DFT results

SevenNet-0+D3(BJ) (machine-learned potential) predicts that β-cristobalite silica (I-42d, tetragonal) ((001) biaxial strain, ε = +1%) has a volume of 15.0 Å³ per atom. Experiment gives unstrained SiO2 (P3121) a volume of 12.58 Å³/atom (diffraction).
HSE06@PBE gives a 2D sheet of WMoS4 an electron affinity of 3.73 eV.
LDA gives Zn2SmNd (Fm-3m, cubic) a magnetic moment of 2.55 μB per atom.
GGA-PBEsol predicts that a 2D sheet of Sc2Sb2SeS3Te2 (remark: doubtful) has an electron affinity of 4.67 eV.